First-principles data

- ordered Cs0.5K0.5LaO2 (P-6m2): hybrid DFT (HSE06) computed band gap Eg 4.41 eV
- GeSiC (P3m1), pressure: 3 GPa: DFT-PBEsol mean atomic volume 13.5 Å3/atom
- Ge3Si6C (Cm), under uniaxial strain of -3% in the [001] direction: MACE-MPA-0 (machine-learned potential) mean atomic volume 18.6 Å3/atom
- ZrMo2O8 (P-3m1): rVV10 (remark: without LO-TO splitting) highest optical phonon frequency at Γ 971 cm^-1
- Sn3PbSi2 (Imm2): r²SCAN+rVV10 ΔHf 0.21 eV atom⁻¹
- strontium zinc oxide (P4/mmm): SevenNet-l3i5 (machine-learned potential) Voigt–Reuss–Hill shear modulus 49.75 GPa, aggregate Young's modulus Y (VRH) 127.5 GPa, elastic stiffness coefficient c11 191.5 GPa, elastic stiffness coefficient c12 137.6 GPa, elastic stiffness coefficient c13 29.08 GPa, elastic stiffness coefficient c33 147.5 GPa
- germanium monosulfide (P3m1), (0001) biaxial strain, ε = +1%: rev-vdW-DF2 mean atomic volume 23.6 Å3/atom [experimental value: unstrained GeS (Pnma): volume = 20.54 Å³/atom (diffraction)]
- wurtzite beryllium telluride: DFT (r2SCAN) (remark: without LO-TO splitting) highest optical phonon frequency at Γ 502 cm^-1 [experimental value: BeTe (F-43m): highest zone-centre phonon = 461 cm⁻¹ (film, Raman scattering)]
- ordered In0.2Ga0.2Al0.6P (R3m): DFT (r2SCAN) unit-cell parameter a 3.927 Å, unit-cell edge length c 48.26 Å, calculated density 3.249 g cm⁻³, nearest-neighbor distance averaged over all atoms 2.381 Å
- CaZnAsN (P4/nmm), lattice parameters set to CaNiAsN values: HSE03 density of states within about 0.2 eV of the Fermi energy 0.144 states/eV per atom
- LaAgNiZn (R3m), on the lattice of LaRhNiZn: DFT (r2SCAN) electron-phonon resistivity at 300 K 24.1 μΩ-cm
- EuAg2Zn2 (I4/mmm): DFT-PBEsol lowest optical phonon frequency at Γ (imaginary shown as negative) 87.28 cm^-1
- Ga4Al2N4SbP (Cm), +1.5% biaxial strain in the (100) plane: hybrid DFT (HSE06) density of states within about 0.4 eV of the Fermi energy 0.049 states/eV per atom, strain energy Es 6.303 meV/atom, avg. in-plane stress (+ = tension) 4.508 GPa
- rutile-type zirconia: hybrid DFT (HSE06) computed minimum direct energy gap 5.166 eV [experimental value: ZrO2 (monoclinic, P21/c): smallest direct gap = 5.3 eV (electron energy loss spectroscopy)]
- Nb2Mn3Ge (R-3m): DFT-PBEsol magnetic moment per atom 0.48 μ_B/atom
- ordered Ge0.5SiSn0.5PbC2 (P1), under uniaxial strain of -0.5% in the [001] direction: OFR2 mean atomic volume 16.1 Å3/atom